Computed values

Nb8Ni2GaSi (P422, tetragonal)
functional: PET-OMat-S (machine-learned potential)
volume: 16 Å³/atom

SbInSe2Te (R3m, rhombohedral)
functional: PBE+D3(BJ)
volume: 28 Å³/atom

Sn3SSeTe (I4mm, tetragonal)
functional: PET-OMat-S (machine-learned potential)
volume: 29 Å³/atom

ordered Si0.5Ge0.5 (P-6m2, hexagonal)
functional: DFT-r2SCAN
volume: 21 Å³/atom

In2O3 (diindium trioxide) (R3m, rhombohedral)
functional: SevenNet-l3i5+D3(BJ) (machine-learned potential)
volume: 14 Å³/atom
experiment: In2O3 (R-3c): volume 12.61 Å³/atom (diffraction)

Sn2CS2 (I4/mmm, tetragonal)
functional: r²SCAN+rVV10
volume: 18 Å³/atom

Ba2ZrTiO6 (Pmm2, orthorhombic)
functional: DFT-PBE
volume: 14 Å³/atom

FeB2 (iron diboride) (P6/mmm, hexagonal), uniaxial [0001] strain of +2.4%
functional: DFT-PBEsol
volume: 7 Å³/atom
experiment: unstrained FeB2 (P6/mmm): volume 8.12 Å³/atom (diffraction)

Fe2O3 (R-3c), -4.5% biaxial strain in the (0001) plane
functional: MACE-MPA-0 (machine-learned potential)
volume: 10 Å³/atom
experiment: unstrained Fe2O3 (C2/c): volume 10.07 Å³/atom (293 K, diffraction)

MgSiO3 (magnesium metasilicate) (Pbcn, orthorhombic)
functional: rigid-ion Morse (force field)
volume: 11 Å³/atom
experiment: volume 10.75 Å³/atom (diffraction)

HfSiO4 (hafnium(IV) silicate) (Cmmm, orthorhombic)
functional: RPBE+U
volume: 11 Å³/atom
experiment: HfSiO4 (I41/amd): volume 10.73 Å³/atom (diffraction)

LiIr2Sn (Fm-3m)
functional: optB88-vdW
volume: 15 Å³/atom